First-principles data

[r2SCAN+rVV10] U2O3Cl4 (C2/m): volume = 22.4 Å³ per atom
[r2SCAN] NaCaScO3 (C2/m): E_form = -3.12 eV atom⁻¹
[r2SCAN] AgBiS2 (silver bismuth sulphide) (Fd-3m): volume = 22.4 Å³ per atom; vs expt.: AgBiS2 (P-3m1): volume = 22.79 Å³/atom (diffraction)
[r2SCAN] Co (P63/mmc): E_form = 0.02 eV atom⁻¹; vs expt.: Co (β, fcc, Fm-3m): formation enthalpy = 0.11 kcal/mol (298 K, relative to α hexagonal Co)
[PBE] LaGdFeSi2 (C2/m): largest atom-resolved magnetic moment = 7.06 Bohr magnetons, spontaneous magnetization = 0.81 T, magnitude of the spin polarisation P at the Fermi energy = 42 %, FM stabilisation energy against the most favourable competing order = 10 meV per magnetic atom
[r2SCAN+U] VCl3 (C2/c): largest atom-resolved magnetic moment = 1.69 Bohr magnetons, spontaneous magnetization = 0.00 T, FM stabilisation energy against the most favourable competing order = -57 meV per magnetic atom
[r2SCAN] LaFe4B4 (P42/n): largest atom-resolved magnetic moment = 1.72 Bohr magnetons, spontaneous magnetization = 0.00 T, magnitude of the spin polarisation P at the Fermi energy = 0.0 %, FM stabilisation energy against the most favourable competing order = -57 meV per magnetic atom
[r2SCAN+rVV10] BiAs9Te6 (R3m): E_form = 0.03 eV atom⁻¹
[r2SCAN] ScMnCo2 (P3m1): E_AFM − EFM at the same geometry = 26.7 meV per magnetic atom, change in the magnetic energy difference (antiparallel minus parallel) per 1% volume increase = -0.03 meV per magnetic atom, moment magnitude with parallel spin alignment relative to that with antiparallel alignment = 1.05, volume expansion with ferromagnetically aligned spins relative to antiferromagnetically aligned spins = -0.03 %
[r2SCAN] AgTiF6 (P-1): net magnetization = 0.00 Bohr magnetons per atom
[r2SCAN] ScWB3 (Cmcm): net magnetization = 0.00 Bohr magnetons per atom
[r2SCAN] Cs4CoO2Te (I41/amd): net magnetization = 0.00 Bohr magnetons per atom
[r2SCAN+U+rVV10] Mn3Al2Si3O12 (Ia-3d): crystal density = 4.22 g/cm^3, energy relative to competing phases = -30 meV atom⁻¹; vs expt.: density = 4.18 g/cm³ (spessartite garnet, mineral specific gravity)
[r2SCAN] LiCuSnF6 (R3): E_form = -2.44 eV atom⁻¹
[HSE06] KNa(BF4)2 (R-3): theoretical bandgap energy = 10.22 eV
[RPBE] CaEr6Ir2Po2 (Imm2), compare: mixture (remark: 4f levels left out): GGA-RPBE atomic volume = 28.70 Å³ per atom, E_form (GGA-RPBE) = -0.792 eV atom⁻¹